Calculated properties

We ran r2SCAN meta-GGA on SrPdPt2O6 (space group Cmmm) and found that its lattice constant a is 7.347 Å, its lattice constant b is 10.41 Å, its lattice constant c is 3.219 Å, its density is 9.176 g/cm³ and its mean distance to the nearest neighbour is 2.056 Å.
We ran r2SCAN meta-GGA on WCoPt (space group Imm2) (-2% uniaxial strain along [010]) and found that its lattice constant a is 2.720 Å, its lattice constant b is 3.629 Å, its lattice constant c is 8.260 Å, its density is 17.84 g/cm³, its mean distance to the nearest neighbour is 2.595 Å and its shortest distance from Pt to its first shell of neighbours is 2.645 Å.
We ran GGA-PBEsol on rhombohedral NiO (space group No. 166) (-2.25% uniaxial strain along [11-20]) and found that its lattice constant a is 2.921 Å, its lattice constant c is 7.163 Å, its density is 7.137 g/cm³, its mean distance to the nearest neighbour is 2.051 Å, its shortest distance from Ni to its first shell of neighbours is 2.051 Å and its longest distance from Ni to its first shell of neighbours is 2.066 Å. When unstrained NiO (NaCl type, rhombohedrally distorted, R-3m) is measured, a = 4.18 Å. When unstrained NiO (trigonal, R-3m) is measured, the density is 6.79 g/cm³ (296 K, X-ray density).
We ran r2SCAN meta-GGA on rhombohedral SrCaSSe (space group No. 160) and found that its lattice constant a is 4.231 Å, its lattice constant c is 20.77 Å, its density is 3.693 g/cm³ and its mean distance to the nearest neighbour is 2.952 Å.
We ran r2SCAN meta-GGA on tetragonal YC₂ (space group No. 139) (+2% biaxial strain in the (001) plane) and found that its lattice constant a is 3.750 Å, its lattice constant c is 6.171 Å, its density is 4.322 g/cm³, its mean distance to the nearest neighbour is 1.674 Å, its shortest distance from C to its first shell of neighbours is 1.292 Å and its longest distance from C to its first shell of neighbours is 1.292 Å. In the lab, unstrained YC2 (CaC2 type, I4/mmm) shows a = 3.664, c = 6.169 Å (297 K, neutron diffraction) and a density of 4.528 g/cm³.
We ran r2SCAN meta-GGA on Cu2GeSSe2 (space group Cmc21) (+1.2% biaxial strain in the (010) plane) and found that its lattice constant a is 11.72 Å, its lattice constant b is 6.600 Å, its lattice constant c is 6.425 Å, its density is 5.209 g/cm³, its mean distance to the nearest neighbour is 2.309 Å and its shortest distance from Se to its first shell of neighbours is 2.360 Å.
When monoclinic La₂Ag₂O₅ (space group No. 12) (-1.5% biaxial strain in the (100) plane) is calculated with r2SCAN meta-GGA, the lattice constant a is 13.24 Å, the lattice constant b is 4.188 Å, the lattice constant c is 5.149 Å, the density is 7.073 g/cm³, the mean distance to the nearest neighbour is 2.157 Å and the shortest distance from La to its first shell of neighbours is 2.396 Å.
When tetragonal Ti₃MoCuNi (space group No. 139) is calculated with r2SCAN meta-GGA, the lattice constant a is 4.428 Å, the lattice constant c is 17.73 Å, the density is 6.915 g/cm³, the mean distance to the nearest neighbour is 2.632 Å, the shortest distance from Cu to its first shell of neighbours is 2.633 Å and the longest distance from Cu to its first shell of neighbours is 3.132 Å.
We ran r2SCAN meta-GGA on rhombohedral Hf₃N₄ (space group No. 166) and found that its lattice constant a is 3.395 Å, its lattice constant c is 25.24 Å, its density is 11.70 g/cm³ and its mean distance to the nearest neighbour is 2.129 Å. When Hf3N4 (cubic (c-Hf3N4), I-43d) is measured, the density is 13.06 g/cm³.
We ran r2SCAN meta-GGA on Na2CdSnS4 (space group I-4) and found that its lattice constant a is 6.446 Å, its lattice constant c is 10.29 Å, its density is 3.149 g/cm³, its mean distance to the nearest neighbour is 2.514 Å, its shortest distance from Na to its first shell of neighbours is 2.729 Å and its longest distance from Na to its first shell of neighbours is 2.829 Å.
When Hf2CrN3 (space group Immm) is calculated with r2SCAN meta-GGA, the lattice constant a is 3.125 Å, the lattice constant b is 4.481 Å, the lattice constant c is 9.360 Å, the density is 11.43 g/cm³, the mean distance to the nearest neighbour is 2.173 Å and the shortest distance from Cr to its first shell of neighbours is 2.174 Å.
When tetragonal Cd₄SSe₂Te (space group No. 115) is calculated with HSE06 hybrid DFT, the lattice constant a is 4.385 Å, the lattice constant c is 12.29 Å, the density is 5.392 g/cm³, the mean distance to the nearest neighbour is 2.652 Å, the shortest distance from Se to its first shell of neighbours is 2.664 Å and the longest distance from Se to its first shell of neighbours is 2.669 Å.
When Ca2BiSbO6 (space group R3) is calculated with r2SCAN meta-GGA, the lattice constant a is 5.733 Å, the lattice constant c is 14.98 Å, the density is 5.923 g/cm³, the mean distance to the nearest neighbour is 2.093 Å and the mean distance from Ca to its 6 nearest neighbours is 2.390 Å.
We ran r2SCAN meta-GGA on cubic Hf₂Rh₆C (space group No. 225) and found that its lattice constant a is 7.972 Å, its density is 12.93 g/cm³ and its mean distance to the nearest neighbour is 2.200 Å.
When tetragonal Mg₂CdZnS₄ (space group No. 111) is calculated with r2SCAN meta-GGA, the lattice constant a is 5.663 Å, the lattice constant c is 5.612 Å, the density is 3.272 g/cm³ and the mean distance to the nearest neighbour is 2.403 Å.
We ran r2SCAN meta-GGA on orthorhombic Sc₂S₂Te (space group No. 71) and found that its lattice constant a is 3.917 Å, its lattice constant b is 5.100 Å, its lattice constant c is 12.64 Å, its density is 3.704 g/cm³, its mean distance to the nearest neighbour is 2.640 Å and its shortest distance from S to its first shell of neighbours is 2.573 Å.
We ran r2SCAN meta-GGA on rhombohedral Sb₆WO₁₂ (space group No. 148) (remark: doubtful: two programs disagree under PBEsol) and found that its lattice constant a is 10.84 Å and its lattice constant c is 9.273 Å.
We ran r2SCAN meta-GGA on wurtzite GaP (space group No. 186) (+3% biaxial strain in the (11-20) plane) and found that its lattice constant a is 3.915 Å, its lattice constant c is 6.525 Å, its density is 3.947 g/cm³, its mean distance to the nearest neighbour is 2.378 Å, its shortest distance from P to its first shell of neighbours is 2.378 Å and its longest distance from P to its first shell of neighbours is 2.426 Å. Experimentally, GaP (P63mc) has a = 3.842, c = 6.335 Å (nanostructure, synchrotron X-ray diffraction). Experimentally, unstrained GaP (cubic -43m, F-43m) has a density of 4130 kg/m³.
When tetragonal Sc₃RuAg₂ (space group No. 123) is calculated with r2SCAN meta-GGA, the lattice constant a is 3.271 Å, the lattice constant c is 10.47 Å, the density is 6.694 g/cm³, the mean distance to the nearest neighbour is 2.862 Å and the mean distance from Ag to its 14 nearest neighbours is 3.135 Å.
We ran r2SCAN meta-GGA on trigonal In₄P₂AsSb (space group No. 156) (at 1 GPa) and found that its lattice constant a is 4.289 Å, its lattice constant c is 14.16 Å, its density is 5.283 g/cm³, its mean distance to the nearest neighbour is 2.601 Å, its shortest distance from Sb to its first shell of neighbours is 2.731 Å and its longest distance from Sb to its first shell of neighbours is 2.815 Å.
When gamma TiAl (-1% uniaxial strain along [001]) is calculated with r2SCAN meta-GGA, the lattice constant a is 2.823 Å, the lattice constant c is 4.013 Å, the density is 3.885 g/cm³, the mean distance to the nearest neighbour is 2.823 Å, the shortest distance from Al to its first shell of neighbours is 2.823 Å and the longest distance from Al to its first shell of neighbours is 2.831 Å. Experimentally, TiAl (tetragonal P4/mmm) has a = 2.826, c = 4.074 Å (phase in multiphase Dy-doped Ti-Al alloy, XRD Rietveld refinement). Experimentally, unstrained TiAl (γ, tetragonal, P4/mmm) has a density of 3.84 g/cm³.
When tetragonal OsGa₃ (space group No. 136) (+2.4% biaxial strain in the (001) plane) is calculated with r2SCAN meta-GGA, the lattice constant a is 6.639 Å, the lattice constant c is 6.615 Å, the density is 9.100 g/cm³, the mean distance to the nearest neighbour is 2.483 Å, the shortest distance from Os to its first shell of neighbours is 2.480 Å and the longest distance from Os to its first shell of neighbours is 3.022 Å.
When monoclinic Sc₂InGaN₄ (space group No. 10) (+0.8% biaxial strain in the (001) plane) is calculated with r2SCAN meta-GGA, the lattice constant a is 5.460 Å, the lattice constant b is 3.227 Å, the lattice constant c is 5.526 Å, the density is 5.998 g/cm³, the mean distance to the nearest neighbour is 2.233 Å and the shortest distance from Sc to its first shell of neighbours is 2.218 Å.
When WPt2 (space group Immm) (-1.5% uniaxial strain along [100]) is calculated with r2SCAN meta-GGA, the lattice constant a is 2.729 Å, the lattice constant b is 3.988 Å, the lattice constant c is 8.304 Å, the density is 21.09 g/cm³, the mean distance to the nearest neighbour is 2.716 Å and the shortest distance from W to its first shell of neighbours is 2.729 Å.